DFT results

crystal  space group  system  expt.  method  calculated band gap E_g [eV]
rubidium tetrabromoaurate (RbAuBr4)  P21/c  (001) surface, thickness t = 13.1 Å  -  HSE06  2.47
Ca2HgBr6  C2/m  2D form, layer number N = 1  -  r²SCAN+D3(BJ)  2.82
Au6Ag5Ge  C2/m  (010) surface, thickness t = 8.6 Å  -  HSE12s  0.00
Pt3SSe3Te2  Cm  (010) surface, thickness t = 5.8 Å  -  HSE06  0.00
InAlNSb  P3m1  (11-20) surface, 7.8 Å film  -  r²SCAN+D3(BJ)  0.19
CsVCl6  F-43m  (110) surface, thickness t = 10.6 Å  -  GW (G0W0 from r²SCAN)  3.97
SrPdAuAs2  P4/nmm  -  -  HSE06  0.00
NbNiSi2  P4/nmm  (100) surface, thickness t = 5.3 Å  -  TM  0.00
HfFePtAl  F-43m  (110) surface, thickness t = 10.9 Å  -  mBEEF  0.00
La2Sb  Pnma  (001) surface, thickness t = 5.2 Å  bulk La2Sb (I4/mmm): band gap = 0 eV (a metal, no gap)  r2SCAN  0.00
barytocalcite Ba0.5Ca0.5CO3  -  (010) surface, thickness t = 10.4 Å  -  r²SCAN+D3(BJ)-ATM  4.73
W2ReMo2S6Se4  Cm  -  -  GFN1-xTB (tight binding)  0.00
RbAu3Si  R3m  (11-20) surface, thickness t = 6.8 Å  -  LDA  0.21
ordered W0.5Mo0.5C  Imm2  -  W0.5Mo0.5C (hexagonal, P-6m2): band gap = 0 eV (a metal, no gap)  HSE06  0.00
pyrite-type magnesium peroxide  -  -  MgO2 (Pa-3): optical gap = 4.41 eV (nanostructure, UV-Vis absorption)  PBEsol  3.95
Zn2ZrF8  C2/m  -  -  HSE06  7.02
Pd6Ge2Sb  P-62m  (10-10) surface, thickness t = 18.5 Å  -  r2SCAN  0.00
ordered Sb2Se1.5Te1.5  Immm  (010) surface, thickness t = 9.1 Å  bulk Sb2Se1.5Te1.5 (alloy): optical gap = 0.09 eV (optical properties)  PBEsol  0.00
ordered HfNiSi1.25Ge0.75  Cm  -  -  r2SCAN  0.00
ordered Sn0.5Ge0.5Te  Fdd2  -  -  LDA  0.30
KTlS  P21/m  (100) surface, thickness t = 22.2 Å  -  PBEsol  1.47
ZrAuIn  P63mc  (11-20) surface, thickness t = 4.6 Å  -  HISS  0.00
V3Co7  C2/m  (100) surface, 18.6 Å film  -  EV93  0.00
Zr3Ta2AlC2  P3m1  (11-20) surface, thickness t = 7.9 Å  -  MGGAC  0.00